First-principles data

ordered MgSn0.5Si0.5N2 in I-42m, under uniaxial strain of -0.5% in the [001] direction
functional: DSH
theoretical minimum direct band gap: 3.778 eV
median optical transition energy E_med: 9.389 eV

CaGeAs2 in I-42d
functional: r2SCAN
cell volume per atom: 25.7 Å³ per atom

AlCu2Ti in Pm-3m
functional: PBEsol
net magnetic moment μ: 0.15 μB per atom

NbSrF6 in Fm-3m
functional: PET-MAD-S 1.6 (machine-learned potential)
softest optical mode frequency at q = 0 (negative if unstable): -43.40 1/cm

AuCo4Ta in F-43m
functional: EAM (force field)
bulk modulus B_0: 187 GPa

MgCaSrH6 in P3m1
functional: PBEsol
remark: without LO-TO splitting
maximum zone-center phonon frequency (no LO-TO splitting): 1339 1/cm

La2Fe17 in R-3m, -1% biaxial strain in the (0001) plane
functional: PBEsol
cell volume per atom: 12.8 Å³ per atom

KAcCl4 in Fd-3m
functional: revPBE0
remark: doubtful: it includes the strain energy of another functional's geometry
energy relative to the P4/mmm ordering: 34.48 meV/atom

InPtU in P-62m, +4.5% (10-10) biaxial strain
functional: SevenNet-l3i5 (machine-learned potential)
cell volume per atom: 22.6 Å³ per atom

AlWMo2 in P4/mmm
functional: SCAN
electronic DOS in a window of about ±0.2 eV centered on the Fermi energy: 0.800 states/eV per atom
Fermi velocity averaged over the Fermi surface: 3.637 10⁵ m/s

B2 HfNi in Pm-3m
functional: HSE06
remark: doubtful: it includes the strain energy of another functional's geometry
E_form: -0.37 eV per atom
lab value: HfNi (Cmcm): formation enthalpy = -96.7 kJ/mol (by direct synthesis calorimetry)

Ga5Ru2Ba in Immm
functional: PBEsol
electronic DOS in a window of about ±0.2 eV centered on the Fermi energy: 0.608 states/eV per atom

Al2Ni3Co3Nb4 in Pm
functional: r2SCAN
electronic DOS in a window of about ±0.4 eV centered on the Fermi energy: 1.115 states/eV per atom

antiperovskite Sc3InN in Pm-3m, at 4.5 GPa
functional: r2SCAN
cell length a: 4.409 angstrom
ρ: 5.110 g/cm³
average nearest-neighbour interatomic distance: 2.387 angstrom
minimum first-shell coordination distance d_min of Sc: 2.204 angstrom
distance from Sc to its farthest first-shell neighbor: 2.204 angstrom
dilatation ΔV/V: -3.629 %
lab value: Sc3InN (cubic, Pm-3m) at ambient pressure: a = 4.448 Å

HfBaP2 in P4/nmm, at the lattice parameters of BaTiP2
functional: SOGGA
theoretical band gap E_g: 0.00 eV

Ag7Co in I4/mmm
functional: HSE06
theoretical band gap E_g: 0.00 eV

CsRb3Pd2H8 in P-4, at 2 GPa
functional: HSE06
remark: doubtful
orientationally averaged effective hole mass (harmonic average): 8.622 mₑ

In2SnSe in Pmm2
functional: r2SCAN
ρ: 5.340 g/cm³
average nearest-neighbour interatomic distance: 2.779 angstrom

MgIn7 in Fm-3m
functional: HSE06
remark: doubtful: it includes the strain energy of another functional's geometry
E_form: -0.02 eV per atom

Ru3NiAl4 in Cmmm, +1.6% uniaxial strain along [001], other dimensions held
functional: r2SCAN
electronic DOS in a window of about ±0.2 eV centered on the Fermi energy: 0.485 states/eV per atom
strain energy: 3.262 meV/atom
applied uniaxial stress (σ > 0 for tension): 5.136 GPa

AlB2-type tantalum diboride, at the lattice parameters of MoB2
functional: LDA
electronic DOS in a window of about ±0.2 eV centered on the Fermi energy: 0.299 states/eV per atom
Fermi velocity averaged over the Fermi surface: 9.641 10⁵ m/s

Sn3Ge2Si7 in P3m1, +2% biaxial strain in the (11-20) plane, other dimensions held
functional: HISS+SOC
theoretical band gap E_g: 0.71 eV

Co3NiAl2 in Cm, -1.6% biaxial strain in the (100) plane
functional: HSE06
electronic DOS in a window of about ±0.2 eV centered on the Fermi energy: 0.263 states/eV per atom
spin polarization P close to the Fermi level: -11.18 %
highest spin magnetic moment among all atomic sites: 1.790 μ_B

TiSn2S3Te3 in P3m1, at the lattice parameters of Sn2ZrS3Te3
functional: LDA
theoretical band gap E_g: 0.00 eV

FeUS3 in Cmcm
functional: PBEsol
net magnetic moment μ: 0.40 μB per atom

Ag7Ge in Fm-3m, +1% (001) biaxial strain
functional: TPSS
electronic DOS in a window of about ±0.2 eV centered on the Fermi energy: 0.282 states/eV per atom

Ir3AgCu2Al2 in Pmmm
functional: LDA
E_form: -0.32 eV per atom

Al2CuAsSe2 in I-4m2
functional: PBEsol
E_form: -0.54 eV per atom

Sn2HfSe6 in R-3, -2% (0001) biaxial strain
functional: rev-vdW-DF2
remark: doubtful: the gap is so narrow that the bands may be crossed or inverted
theoretical band gap E_g: 0.14 eV

LiPd2Sc in Fm-3m
functional: r2SCAN
reflectivity at 589 nm: 52.58 %
n(589 nm): 2.039
extinction coefficient k at 589 nm: 2.822
n(193 nm): 1.088
extinction coefficient k at 193 nm: 1.984

HgSnPb3S5 in R3m
functional: PBEsol
orientationally averaged effective hole mass (harmonic average): 0.373 mₑ

Al2Cu12MgLi in Imm2, +0.8% (010) biaxial strain
functional: PBEsol
electronic DOS in a window of about ±0.4 eV centered on the Fermi energy: 0.274 states/eV per atom
strain energy: 1.319 meV/atom
mean in-plane stress (negative in compression): 2.145 GPa